| Compound | Space group | Case | Theory | Remark | Result | lab value |
|---|---|---|---|---|---|---|
| Ti$_{2}$Pt$_{9}$Au | P4/mmm, #123 | - | r²SCAN | - | C$_{abs}$/V of a small sphere in water (400–700 nm) 8.3 μm²/μm³; C$_{abs}$/V of a small sphere in water (700–1350 nm) 2.8 μm²/μm³ | - |
| AgIn$_{3}$ | Pm$\bar{3}$m, #221 | - | r²SCAN | - | E$_{f}$ -0.04 eV atom⁻¹ | - |
| MgPd$_{3}$Al$_{3}$ | R$\bar{3}$m, #166 | - | r²SCAN | - | real part of the dielectric function at 633 nm -11; absorptive part ε$_{2}$ of the complex permittivity for 633 nm light 4.0 | - |
| Sc$_{6}$CoSn$_{2}$ | P$\bar{6}$2m, #189 | - | r²SCAN | - | EFG V$_{zz}$ (Co) 6.80 ×10²¹ V/m²; quadrupole asymmetry parameter for cobalt 0.00; absolute value of the nuclear quadrupole coupling constant of cobalt 69.0 MHz; highest zero-field quadrupole resonance frequency of the Co nuclei 14.8 MHz; EFG V$_{zz}$ (Sn) 17.0 ×10²¹ V/m²; quadrupole asymmetry parameter for tin 0.00 | - |
| CaPt$_{2}$InSi | P4/nmm, #129 | - | r²SCAN | - | interband part of Im ε(ω) at a photon energy of 0.5 eV 76; interband part of Im ε(ω) at a photon energy of 0.75 eV 51; interband part of Im ε(ω) at a photon energy of 1 eV 36; interband part of Im ε(ω) at a photon energy of 1.25 eV 21; interband part of Im ε(ω) at a photon energy of 1.5 eV 15; interband part of Im ε(ω) at a photon energy of 2 eV 13 | - |
| Tl$_{4}$SnS$_{3}$ | P4/ncc, #130 | - | r2SCAN+rVV10 | - | Tl 6s orbital occupancy per atom 1.7; thallium 6s band centre (filled states only, valence band top at zero) -5.07 eV; Tl 6p orbital occupancy per atom 1.1; Sn 5s orbital occupancy per atom 1.7; tin 5s band centre (filled states only, valence band top at zero) -5.83 eV; Sn 5p orbital occupancy per atom 1.7 | - |
| AuSn | I4/mmm | - | r²SCAN | elastically unstable | crystal density 11.2 g/cm³ | AuSn (NiAs type, P63/mmc): density = 11.6 g/cm³ |
| Mg$_{3}$TiIr$_{4}$ | P4/mmm, #123 | Mössbauer hyperfine parameters of 193Ir | r²SCAN | - | chemical isomer shift of Ir relative to iridium metal 0.22 mm/s | - |
| Rb$_{7}$TeCl$_{5}$ | Cmcm, #63 | - | r2SCAN+rVV10 | - | calculated band gap 1.82 eV | - |
| Cu$_{6}$GeMoS$_{8}$ | F$\bar{4}$3m, #216 | - | r²SCAN | - | ⟨V$_{Bader}$⟩(Cu) 13.3 Å3; ⟨V$_{Bader}$⟩(Ge) 13.1 Å3; ⟨V$_{Bader}$⟩(Mo) 15.2 Å3; ⟨V$_{Bader}$⟩(S) 22.7 Å3 | - |
| BaIn2Se4 | I422 | - | HSE | - | calculated minimum direct band gap 2.88 eV; calculated fundamental gap including spin–orbit effects 2.71 eV; calculated lowest direct energy gap with spin–orbit effects 2.72 eV | BaIn2Se4 (Fddd): band gap = 2.62 eV (single crystal, 11 K, optical energy gap) |
| ZrAgIn | P$\bar{6}$m2, #187 | - | r²SCAN | - | shear modulus of elasticity 54.3 GPa; Young's modulus E 138 GPa; Poisson ratio (ν) 0.27; crystal density 8.42 g/cm³; hydrostatic bulk modulus 101 GPa; universal anisotropy 0.07 | - |
| V$_{3}$PtC | Imma, #74 | - | r²SCAN | - | E$_{f}$ -0.55 eV atom⁻¹ | - |
| YMgInTe$_{3}$ | Cmcm, #63 | - | r2SCAN+rVV10 | - | volume per atom 32.3 Å3/atom | - |
| Sc3Ni | Pnma | - | r²SCAN | - | Sc 3d contribution to N(E$_{F}$) in states per eV per Sc atom 1.02; Ni 3d contribution to N(E$_{F}$) in states per eV per Ni atom 0.33 | - |
| Na$_{2}$CdZrS$_{4}$ | P2/m, #10 | - | HSE | - | calculated minimum direct band gap 1.74 eV; calculated fundamental gap including spin–orbit effects 1.65 eV | - |